DFT results

PBEsol run on TiVO4 (titanium vanadium oxide) in P-42_1m, no. 113, -3% uniaxial deformation along [001] finished: atomic volume = 9.9 Å³ per atom
PET-OMat-S (machine-learned potential) run on rocksalt hafnium(IV) carbide finished: atomic volume = 12.5 Å³ per atom
PBEsol run on Nd2Se3 in P-3m1 finished: atomic volume = 27.0 Å³ per atom
CHGNet 0.3.0 (machine-learned potential) run on Sr2IrO4 in I4/mmm finished: atomic volume = 14.3 Å³ per atom; vs lab value: Sr2IrO4 (I41/acd): volume 13.89 Å³/atom (diffraction)
MACE-MPA-0 (machine-learned potential) run on intermetallic Ag4PdNiSn2 in P-4m2, no. 115 (remark: doubtful: it relaxed to a cell whose proportions differ from the given one's by over 8%) finished: atomic volume = 17.9 Å³ per atom
CHGNet 0.3.0 (machine-learned potential) run on Co4B3 (cobalt boride) in C2/c, no. 15 finished: atomic volume = 8.3 Å³ per atom
PET-OMat-S (machine-learned potential) run on rutile-type zirconium oxide in P4_2/mnm, no. 136 finished: atomic volume = 13.1 Å³ per atom; vs lab value: ZrO2 (P21/c): volume 11.70 Å³/atom (diffraction)
PBEsol run on RuNiSi4 (ruthenium nickel silicide) in R-3m, no. 166 finished: atomic volume = 13.9 Å³ per atom